DFT results

## monoclinic BaAs2 [#15]
HSE06 results
remark: without LO-TO splitting
highest-frequency Γ mode without LO–TO splitting: 142 cm-1

## orthorhombic MgB2O4 [#66]
r²SCAN results
volume per atom: 8 Å3/atom

## Ag5Sn [C2]
GGA-PBEsol results
calculated Eg: 0.0 eV

## Mn4Pd4BiSb3 [P-43m]
r²SCAN results
largest local magnetic moment (spin contribution): 4.311 μ_B
Poisson's ratio from the Hill-averaged bulk and shear moduli: 0.370
longitudinal wave velocity of the polycrystalline aggregate: 4.061 km s⁻¹
aggregate shear-wave velocity VS: 1.844 km s⁻¹
Debye temperature from elastic wave velocities: 226.9 K

## triclinic Cd2MgZn3S2Se4 [#1]
HSE06 results
ρ_calc: 4.688 g cm⁻³
mean nearest-neighbour distance: 2.432 Å
lattice parameter a: 7.082 Å
unit-cell parameter b: 7.089 Å
c lattice constant: 7.117 Å
average nearest-neighbor distance around Zn (CN = 4): 2.449 Å

## La3YSe8 [Cm]
GGA-PBEsol results
mh* (harmonic average over directions): 0.457 m0
GH: 17.44 GPa
E_Hill: 47.73 GPa
highest zone-center phonon frequency of the computed cell: 223.3 cm-1
Poisson's ratio from the Hill-averaged bulk and shear moduli: 0.369
longitudinal wave velocity of the polycrystalline aggregate: 3.845 km s⁻¹

## rhombohedral CdInAsTe [#160]
r2SCANh results
calculated Eg: 0.5 eV

## monoclinic ZnN6 [#5], -1.6% biaxial strain parallel to (001)
DSH results
calculated Eg (direct): 6.699 eV

## monoclinic Ca6SeTeS4 [#5]
r²SCAN results
E_form: -2.3 eV per atom

## tetragonal ordered LaMg0.5Cd0.5 [#123]
HSE06 results
elastic constant C13: 32.09 GPa
elastic constant C33: 52.17 GPa
elastic constant C44: 34.19 GPa
Poisson's ratio from the Hill-averaged bulk and shear moduli: 0.269

## trigonal Ba2BO3Br [#164]
MACE-MPA-0 (machine-learned potential) results
elastic constant C44: 13.28 GPa
Poisson's ratio from the Hill-averaged bulk and shear moduli: 0.306
longitudinal wave velocity of the polycrystalline aggregate: 3.790 km s⁻¹
aggregate shear-wave velocity VS: 2.004 km s⁻¹
Debye temperature from elastic wave velocities: 239.1 K

## SnS [Cmc21], at 2 GPa
PBE0 results
calculated Eg (direct): 1.920 eV
experiment: SnS (orthorhombic, Pnma) at ambient pressure: smallest direct gap 1.3 eV (approximate)

## W2RuNi [P4/mmm]
PET-OMat-S (machine-learned potential) results
elastic constant C44: 163.4 GPa
Poisson's ratio from the Hill-averaged bulk and shear moduli: 0.309

## rhombohedral SnGeO3 [#148]
LDA results
lowest Γ-point phonon frequency excluding acoustic modes (imaginary reported as negative): 114.6 cm-1

## orthorhombic AgNiIn2Bi2 [#22]
r²SCAN results
ρ_calc: 9.956 g cm⁻³
mean nearest-neighbour distance: 2.916 Å
lattice parameter a: 5.692 Å
unit-cell parameter b: 9.732 Å
c lattice constant: 9.807 Å
mean distance d_avg of the 10 nearest atoms from the Ni site: 2.930 Å

## monoclinic ordered Mg0.75Zn0.25Se0.25Te0.75 [#8]
GGA-PBEsol results
lowest Γ-point phonon frequency excluding acoustic modes (imaginary reported as negative): 37.54 cm-1

## tetragonal Ac2SeSBr2 [#115]
r²SCAN results
static k value: 13

## tetragonal ordered Ge0.2Si0.8 [#119]
GGA-PBEsol results
volume per atom: 21 Å3/atom

## rhombohedral SrMgZn2 [#166]
GGA-PBEsol results
directionally averaged resistivity–mean free path product: 12.81 10⁻¹⁶ Ω m²
bulk resistivity × MFP, basal plane: 10.79 10⁻¹⁶ Ω m²
out-of-plane (c-axis) ρλ product: 20.48 10⁻¹⁶ Ω m²
Poisson's ratio from the Hill-averaged bulk and shear moduli: 0.295
longitudinal wave velocity of the polycrystalline aggregate: 3.796 km s⁻¹
aggregate shear-wave velocity VS: 2.046 km s⁻¹

## β-Si3N4, at p = 3 GPa
PET-MAD-S 1.6 (machine-learned potential) results
orientation-averaged phonon thermal conductivity at 300 K: 161.3 W m⁻¹ K⁻¹
κL (⊥ c, 300 K): 105.2 W m⁻¹ K⁻¹
c-axis κ_lat at 300 K: 273.6 W m⁻¹ K⁻¹
κl,avg (300 K, no isotope scattering): 169.0 W m⁻¹ K⁻¹
experiment: Si3N4 (P63/m) at ambient pressure: thermal conductivity 69 W/(m K) (in the basal plane, 300 K); Si3N4 (β, P63/m) at ambient pressure: thermal conductivity 0.3 W/(cm K) (ceramic, 298 K, hot-pressed), thermal conductivity 180 W/(m K) (single crystal, along c, single grain within a sintered ceramic, thermoreflectance microscopy)

## Ga3In2Bi5 [I-4m2]
r2SCAN-L results
DOS within ~0.2 eV of EF: 0.097 states/eV per atom

## orthorhombic Sr2AgAuPd2Si4 [#21]
HSE06 results
Debye temperature from elastic wave velocities: 324.5 K

## orthorhombic ordered In0.25Al0.75P0.25As0.75 [#25]
HSE12s results
calculated Eg: 1.9 eV

## tetragonal Rh3Al [#139]
r²SCAN results
DOS within ~0.2 eV of EF: 0.780 states/eV per atom
mean carrier speed at the Fermi energy: 2.313 10⁵ m/s
orientationally averaged unscreened plasma frequency: 3.114 eV
ωp (basal plane): 3.105 eV
Drude plasma energy ħω_p along the c axis: 3.131 eV
directionally averaged resistivity–mean free path product: 17.48 10⁻¹⁶ Ω m²

## BaSbO2Cl [Cmcm]
GAM results
highest zone-center phonon frequency of the computed cell: 557.7 cm-1

## tetragonal YBi2O4Br [#123]
LAK results
remark: doubtful: it includes the strain energy of another functional's geometry
E_form: -2.3 eV per atom

## hexagonal MgS [#186]
r²SCAN results
volume per atom: 23 Å3/atom
experiment: MgS (Fm-3m): volume 17.61 Å³/atom (diffraction)

## rhombohedral CdIn2SnO6 [#146]
GGA-PBEsol results
remark: doubtful
static k value: 13

## wurtzite CdSe [P63mc], +0.75% uniaxial strain along [11-20]
r²SCAN results
calculated Eg: 1.1 eV
experiment: unstrained CdSe (hexagonal, P63mc): band gap 1.74 eV

## Ag2CuAl [P4mm]
r²SCAN results
electron-phonon resistivity at 300 K: 6 μΩ cm

## tetragonal ordered CdSn0.5Si0.5Bi2 [#82]
SevenNet-l3i5 (machine-learned potential) results
E_form: 0.2 eV per atom

## tetragonal Cr2NiPtN [#123]
LDA results
net magnetization: 0.8 Bohr magnetons per atom